Formula; Space group; Case; measured; Theory; Result
cadmoselite (CdSe); -; -2.4% (0001) biaxial strain; "unstrained CdSe (P63mc): a = 6.05 Å; unstrained CdSe (hexagonal, P63mc): density = 5.67 g/cm³"; PBE; "lattice constant a 4.282 Å; lattice constant c 7.307 Å; density 5.478 g/cm³; mean distance to the nearest neighbour 2.658 Å; shortest distance from Cd to its first shell of neighbours 2.658 Å; longest distance from Cd to its first shell of neighbours 2.678 Å"
F₃MgNa; Pnma; +4.5% [100] uniaxial strain; "F3MgNa (Pnma): a = 5.482, b = 7.644, c = 5.338 Å (150 K, diffraction, on the paper's own axes); unstrained F3MgNa (neighborite, Pnma): density = 3.03 g/cm³ (measured specific gravity)"; PBEsol; "lattice constant a 5.742 Å; lattice constant b 7.593 Å; lattice constant c 5.269 Å; density 3.016 g/cm³; mean distance to the nearest neighbour 2.046 Å; shortest distance from Na to its first shell of neighbours 2.281 Å"
Ag₁₂SbSn₃; Pmm2; -4.5% [100] uniaxial strain; -; r2SCAN; "lattice constant a 4.584 Å; lattice constant b 6.207 Å; lattice constant c 10.59 Å; density 9.770 g/cm³; mean distance to the nearest neighbour 2.886 Å; shortest distance from Ag to its first shell of neighbours 2.867 Å"
Al₃CuNiRu₃; Amm2; -; -; PBE; "lattice constant a 3.015 Å; lattice constant b 8.361 Å; lattice constant c 8.309 Å; density 8.028 g/cm³; mean distance to the nearest neighbour 2.553 Å; shortest distance from Ru to its first shell of neighbours 2.566 Å"
14H-CSi; P3m1; -; "a = 3.08, c = 35.277 Å (diffraction); CSi (6H, P63mc): density = 3.22 g/cm³ (ceramic, hot pressed, 92% 6H with minor other polytypes, minimal porosity)"; PBE; "lattice constant a 3.094 Å; lattice constant c 35.41 Å; density 3.175 g/cm³; mean distance to the nearest neighbour 1.894 Å; shortest distance from Si to another atom 1.894 Å"
L12 Ni₃Si; -; +3.6% (111) biaxial strain; "unstrained Ni3Si (cubic, Pm-3m): density = 7.9 g/cm³; unstrained Ni3Si (β1, L1_2, Pm-3m): a = 3.505 Å (phase stable below 1040 C)"; PBEsol; "lattice constant a 3.519 Å; density 7.796 g/cm³; mean distance to the nearest neighbour 2.441 Å; shortest distance from Ni to its first shell of neighbours 2.441 Å; longest distance from Ni to its first shell of neighbours 2.535 Å; strain normal to the (111) plane -2.258 %"
AuO₇SbV₂; C2; +1.5% (001) biaxial strain; -; PBEsol; "lattice constant a 7.461 Å; lattice constant b 8.854 Å; lattice constant c 5.171 Å; density 5.321 g/cm³; mean distance to the nearest neighbour 1.766 Å; shortest distance from Au to its first shell of neighbours 2.010 Å"
TaNbN2; Pc; -; -; PBEsol; "lattice constant a 4.084 Å; lattice constant b 4.084 Å; lattice constant c 5.503 Å; density 11.76 g/cm³; mean distance to the nearest neighbour 2.203 Å; β of the conventional cell 111.8 °"
Cl₂LiNaO₈; Amm2; -1.2% (100) biaxial strain; -; PBE; "lattice constant a 7.017 Å; lattice constant b 6.728 Å; lattice constant c 6.838 Å; density 2.354 g/cm³; mean distance to the nearest neighbour 1.594 Å; shortest distance from Li to its first shell of neighbours 2.188 Å"
AlGa₂O₆Sc; R3; -; -; PBE; "lattice constant a 5.093 Å; lattice constant c 13.58 Å; density 5.018 g/cm³; mean distance to the nearest neighbour 1.942 Å; shortest distance from O to its first shell of neighbours 1.907 Å; longest distance from O to its first shell of neighbours 2.204 Å"
Sc4Al3N7; R-3m; -3% biaxial strain in the (0001) plane; -; r2SCAN; "lattice constant a 2.970 Å; lattice constant c 52.70 Å; density 4.439 g/cm³; mean distance to the nearest neighbour 2.099 Å; shortest distance from Al to its first shell of neighbours 2.053 Å; longest distance from Al to its first shell of neighbours 2.055 Å"
Nb3TaO8; C222; +1% biaxial strain in the (100) plane; -; r2SCAN; "lattice constant a 5.651 Å; lattice constant b 8.920 Å; lattice constant c 5.767 Å; density 6.714 g/cm³; mean distance to the nearest neighbour 1.989 Å; shortest distance from Nb to its first shell of neighbours 1.952 Å"